{"formula": "LiSc2Cl6", "sg": "P42/mnm", "xc": "r2SCAN", "density [g/cm³]": 2.52, "energy above competing phases [meV/atom]": 11, "cohesive energy [eV/atom]": 4.21}
{"formula": "rock-salt YBi", "sg": "Fm3̄m, No. 225", "xc": "r²SCAN+rVV10", "volume [Å³/atom]": 31.1}
{"formula": "Re₄PdAl₃", "sg": "P4/mmm, No. 123", "xc": "PBE", "volume [Å³/atom]": 14.4}
{"formula": "K₂PdCr₉S₁₆", "sg": "P1̄, No. 2", "xc": "r2SCAN", "formation energy [eV/atom]": -1.06}
{"formula": "V₅C₄", "sg": "I4/m, No. 87", "xc": "PBEsol", "density [g/cm³]": 5.83, "states at Fermi level [per eV per atom]": 0.64}
{"formula": "NaSr2Ni2N3", "sg": "I4/mmm", "xc": "r2SCAN", "density [g/cm³]": 4.33, "energy above competing phases [meV/atom]": 86, "cohesive energy [eV/atom]": 3.98}
{"formula": "TlBiTe₂", "sg": "P6₃/mmc, No. 194", "xc": "r²SCAN+rVV10", "formation energy [eV/atom]": -0.34}
{"formula": "Cs₂TcBr₅", "sg": "P4/mmm, No. 123", "xc": "r²SCAN+rVV10", "density [g/cm³]": 4.16, "energy above competing phases [meV/atom]": 93, "cohesive energy [eV/atom]": 3.27}
{"formula": "Cs₃Zn₄Sb₅O₁₈", "sg": "P6̄2c, No. 190", "xc": "r²SCAN+rVV10", "shear modulus [GPa]": 24, "Young's modulus [GPa]": 63}
{"formula": "W₂BeB₂", "sg": "Immm, No. 71", "xc": "r2SCAN", "density [g/cm³]": 13.48, "energy above competing phases [meV/atom]": 31, "cohesive energy [eV/atom]": 6.76, "states at Fermi level [per eV per atom]": 0.35}
{"formula": "Rb₂MgS₂", "sg": "Ibam, No. 72", "xc": "HSEsol", "net magnetic moment [μB/atom]": 0.00}
{"formula": "LaCrTeO₆", "sg": "P3̄1c, No. 163", "xc": "r2SCAN", "formation energy [eV/atom]": -2.35}
{"formula": "CoVO₃F", "sg": "Pc, No. 7", "xc": "r²SCAN+U", "lesser of the donor's d share of the valence edge and the acceptor's d share of the conduction edge [%]": 65}
{"formula": "La₂NiCoO₆", "sg": "R3̄, No. 148", "xc": "r²SCAN+U", "formation energy [eV/atom]": -2.53}
{"formula": "AsF5", "sg": "P63/mmc", "xc": "r²SCAN+D4", "density [g/cm³]": 3.32, "energy above competing phases [meV/atom]": -226}
{"formula": "Cs₂HfZrTe₆", "sg": "Fm3̄m, No. 225", "xc": "r2SCAN", "shear modulus [GPa]": 21, "Young's modulus [GPa]": 53}
{"formula": "coesite (SiO₂)", "sg": "C2/c, No. 15", "lab value": "formation enthalpy -3.1321 eV/atom (coesite, 298 K)", "xc": "r²SCAN0", "formation energy [eV/atom]": -3.08}
{"formula": "FeCrO(PO₄)", "sg": "C2/c, No. 15", "xc": "a study of an altermagnet's splitting in HSE06 (with r²SCAN+U's k-mesh correction)", "mean altermagnetic splitting in HSE06 [eV]": 0.077}
{"formula": "KLiSe", "sg": "P4/nmm, No. 129", "xc": "HSE06", "theoretical band gap [eV]": 3.53}
{"formula": "CsRbZrI₆", "sg": "P4̄n2, No. 118", "xc": "r²SCAN+rVV10", "net magnetic moment [μB/atom]": 0.00}
{"formula": "LaY₂C", "sg": "R3̄m, No. 166", "xc": "PBE", "largest atomic moment [μB]": 0.18, "magnetisation [T]": 0.07, "size of the spin polarisation at Fermi level [%]": 5, "lead of parallel spins over the best other order [meV per magnetic atom]": 1}
{"formula": "AgAsF₆", "sg": "Fm3̄m, No. 225", "xc": "r2SCAN", "net magnetic moment [μB/atom]": 0.00}
{"formula": "Th₃U₂Pd₂Pt₁₃", "sg": "P4/mmm, No. 123", "xc": "r²SCAN+rVV10", "remark": "the magnetic order is undecided", "net magnetic moment [μB/atom]": 0.24}
{"formula": "NaAcPb₂", "sg": "Fm3̄m, No. 225", "xc": "r²SCAN+rVV10", "volume [Å³/atom]": 31.9}
{"formula": "KCuO₂", "sg": "Cmcm, No. 63", "lab value": "volume 17.39 Å³/atom (diffraction)", "xc": "PBE", "volume [Å³/atom]": 18.3}
{"formula": "DyB₃O₆", "sg": "P1, No. 1", "xc": "a learned potential, Reuss's bound at 300 K, on a structure that the potential relaxed and DFT didn't", "Reuss bulk modulus at 300 K by a learned potential [GPa]": 52.6}
{"formula": "NaSnAs", "sg": "P63mc", "xc": "PBE", "volume [Å³/atom]": 28.2}
{"formula": "NaV3O6(SO4)2", "sg": "R32", "xc": "DD-r²SCANH", "excess of the least direct gap over the band gap by DD-r2SCANH [eV]": 0.13}
{"formula": "Fe₂ScO₄", "sg": "Imma, No. 74", "xc": "PBE", "formation energy [eV/atom]": -1.98}
{"formula": "CsBi₂CuS₄", "sg": "Cmc2₁, No. 36", "lab value": "volume 26.35 Å³/atom (diffraction)", "xc": "PBE", "volume [Å³/atom]": 27.6}
{"formula": "CuHS", "sg": "P2₁2₁2₁, No. 19", "xc": "PBE", "formation energy [eV/atom]": -0.17}
{"formula": "NaScPBr₇", "sg": "P1̄, No. 2", "xc": "r²SCAN+rVV10", "net magnetic moment [μB/atom]": 0.00}